LDA predicts that ordered SnS$_{0.875}$Se$_{0.125}$ (Fmm2, #42) has a volume per atom of 23.0 Å^3/atom.
PBE gives monoclinic TiO (C2/m) (-1% biaxial strain in the (001) plane) a volume per atom of 10.7 Å^3/atom. As measured, unstrained TiO (C2/m) has a volume of 10.80 Å³/atom (diffraction).
Stillinger-Weber (force field) predicts that ordered ZnS$_{0.6}$Se$_{0.2}$Te$_{0.2}$ (Imm2, #44) has a volume per atom of 22.3 Å^3/atom.
GFN1-xTB (tight binding) predicts that ordered W$_{0.5}$Mo$_{0.5}$Se$_2$ (P-6m2, #187) (biaxially strained by -1.6% in the (0001) plane) has a volume per atom of 18.8 Å^3/atom.
SevenNet-0 (machine-learned potential) gives B2SbAs (P-4m2) a volume per atom of 16.1 Å^3/atom.
EAM (force field) gives FeCoPtNi (Pmmm) (-1.6% biaxial strain in the (001) plane) a volume per atom of 11.6 Å^3/atom.
PBEsol predicts that antifluorite Mg$_2$Sn (under 0.5 GPa pressure) has a volume per atom of 25.3 Å^3/atom. Experimentally, Mg2Sn (Fm-3m) at ambient pressure has a volume of 25.73 Å³/atom (diffraction).
SevenNet-0 (machine-learned potential) gives Sr2HfRuO6 (I4/m) a volume per atom of 13.2 Å^3/atom.
PBE gives ordered Mg$_{0.75}$Zn$_{0.25}$O (R-3m, #166) (-0.5% [0001] uniaxial strain) a volume per atom of 9.7 Å^3/atom.
r2SCAN gives YLuSi$_2$O$_7$ (C2/m, #12) (biaxially strained by -1.5% in the (100) plane) a volume per atom of 12.6 Å^3/atom.
PET-OMat-S (machine-learned potential) predicts that Ni$_2$Ag$_3$Cu$_2$Ga (Pmmm, #47) (biaxially strained by -2% in the (001) plane) has a volume per atom of 13.9 Å^3/atom.
AM05 predicts that Cs$_2$AgCuO$_2$ (C2/m, #12) has a volume per atom of 28.3 Å^3/atom.
LDA predicts that beta-Si$_3$N$_4$ (biaxially strained by -2.4% in the (0001) plane) has a volume per atom of 9.9 Å^3/atom. Experimentally, unstrained Si3N4 (P63/m) has a volume of 10.40 Å³/atom (295 K, diffraction).
GFN1-xTB (tight binding) gives SnGeSi (P3m1, #156) (+1.2% [0001] uniaxial strain) a volume per atom of 26.3 Å^3/atom.
PBE+D3(BJ) predicts that In4TeSe2S (P3m1) has a volume per atom of 29.6 Å^3/atom.
PBEsol predicts that MnRuAs (P-62m, #189) (under 4.5 GPa pressure) has a volume per atom of 13.9 Å^3/atom. As measured, MnRuAs (P-62m) at ambient pressure has a volume of 14.76 Å³/atom (diffraction).